Simulation summary

Mn3PtS8 [R-3m], two-dimensional crystal, 1 layer by HSE06 => maximum spin magnetic moment on a single atom 3.468 Bohr magnetons
Ba2ZrFeO6 [Fm-3m] by HSE06 (remark: doubtful: the run may have ended in a false, metastable or unconverged electronic or spin state) => maximum spin magnetic moment on a single atom 1.962 Bohr magnetons
Fe3Co2Pt [P-3m1], (10-10) surface, 3.5 Å film by HSE06 (remark: doubtful: the result may have an error that comes from the set-up or the analysis) => maximum spin magnetic moment on a single atom 3.400 Bohr magnetons
Rb2RuCl5Br [I4mm], (100) facet, 14.1 Å film by HSE06 => maximum spin magnetic moment on a single atom 1.560 Bohr magnetons
CrPO5 [P4/n], two-dimensional crystal, 2 layers by optPBE-vdW => maximum spin magnetic moment on a single atom 1.006 Bohr magnetons
CoO8Cl2, two-dimensional crystal by PBEsol => maximum spin magnetic moment on a single atom 2.541 Bohr magnetons
chalcocyanite (copper sulfate) by r²SCAN (remark: not the ground state) => maximum spin magnetic moment on a single atom 0.744 Bohr magnetons; vs expt.: ordered moment 1 μB (powder, for Cu, neutron diffraction)
tolbachite (copper(II) chloride) [C2/m], two-dimensional crystal, 2 layers by r2SCAN+D3(BJ) => maximum spin magnetic moment on a single atom 0.551 Bohr magnetons
Li3MnO4 (lithium manganate(V)) [Pmn21] by PBEsol+U => maximum spin magnetic moment on a single atom 2.016 Bohr magnetons
CoAg2Cu [P3m1], Cd incorporated on the Cu sublattice (Cd_Cu) (next to 3 Ag, 3 Co and 6 Cu), 8.33% Cd by PBEsol => maximum spin magnetic moment on a single atom 1.795 Bohr magnetons
β-silicon nitride, Nb incorporated on the Si sublattice (Nb_Si), 4.17% Nb by r2SCAN+rVV10 (remark: doubtful: differences from other cells or methods may come from unequal k-meshes, smearings or other settings) => maximum spin magnetic moment on a single atom 0.456 Bohr magnetons
MnCo5Ge3 [P63/mcm], Zn incorporated on the Co sublattice (Zn_Co) (11-fold site), 1 in 20 by r²SCAN (remark: not the ground state) => maximum spin magnetic moment on a single atom 3.486 Bohr magnetons
VP2S6 [R3] by HSE06+D3(BJ) => maximum spin magnetic moment on a single atom 1.587 Bohr magnetons
GdInO3 [P63cm], N substituting for O (site 4 of 4), 1 in 18 by PBEsol => maximum spin magnetic moment on a single atom 6.875 Bohr magnetons
Ca2CoCuO4 [Cmmm] by r2SCAN+rVV10 (remark: doubtful) => maximum spin magnetic moment on a single atom 2.411 Bohr magnetons
CuTa2O6 [Imm2], Au substituting for Cu, 1 in 4 by r²SCAN => maximum spin magnetic moment on a single atom 0.649 Bohr magnetons